First-principles data

α-PbO [P4/nmm], +2% [100] uniaxial strain
functional: HSE
calculated smallest direct gap: 3.295 eV
hole mass (harmonic mean over directions): 1.638 m_e
measured: unstrained PbO (P4/nmm): smallest direct gap = 2.84 eV (300 K, optical absorption)

rhombohedral perovskite LaAlO₃
functional: HSE
calculated smallest direct gap: 5.371 eV
median energy of the optical transitions: 10.69 eV
measured: band gap = 5.6 eV (single crystal, optical measurement)

S [P2₁/c], (010) biaxial strain, ε = +1%
functional: GW (G0W0 from PBEsol)
calculated smallest direct gap: 3.557 eV

InAl5P2Sb4 [Cm]
functional: HSE
calculated smallest direct gap: 0.990 eV

WS₂ [P6̄m2], at 4.5 gigapascals
functional: mTASK
calculated smallest direct gap: 2.295 eV
measured: WS2 (phase not stated) at ambient pressure: smallest direct gap = 1.93 eV (single crystal, 5 K, exciton transition at K point, optical absorption)

MgZn₅Se₂Te₄ [P3m1], (0001) biaxial strain, ε = -2.4%
functional: r²SCAN
calculated smallest direct gap: 1.149 eV

CsMg₄PAs₂ [P4/mmm]
functional: DD-r2SCANH
calculated smallest direct gap: 2.192 eV

Li2YScSe4 [P2/m]
functional: PBE0
calculated smallest direct gap: 2.812 eV

KBrI₆ [R3̄m]
functional: GGA-PBEsol
calculated smallest direct gap: 1.089 eV

C₁₄H₁₈Ag₂Cl₄N₂ [C2/m], +3% equibiaxial strain in (001), other strain components zero
functional: DFT-LDA
calculated smallest direct gap: 0.785 eV

Na5AgAs2S8 [Pm], +1.5% uniaxial strain along [010], other dimensions held
functional: HSE
calculated smallest direct gap: 2.945 eV

ordered Ba₀.₅Ca₀.₅Te [P4/mmm]
functional: HSE
calculated smallest direct gap: 2.322 eV